{"compound": "h-boron nitride", "system": "under an applied pressure of 2 GPa", "method": "rev-vdW-DF2", "V/N [Å³/atom]": 9, "experimental value": "BN (P63/mmc) at ambient pressure: volume 9.04 Å³/atom (diffraction)"}
{"compound": "Pb2ZrTiO6", "space_group": "P4mm", "system": "-2% biaxial strain in the (001) plane", "method": "HSE06", "computed bandgap [eV]": 3.8}
{"compound": "GeSi3O8", "space_group": "P3", "system": "+1.6% uniaxial strain along [0001], other dimensions held", "method": "PBE+D3(BJ)", "computed direct band gap [eV]": 4.689}
{"compound": "Al2PAs", "space_group": "R3m, No. 160", "system": "uniaxial [0001] strain of +0.5%", "method": "HSE06@PBE", "computed bandgap [eV]": 2.0}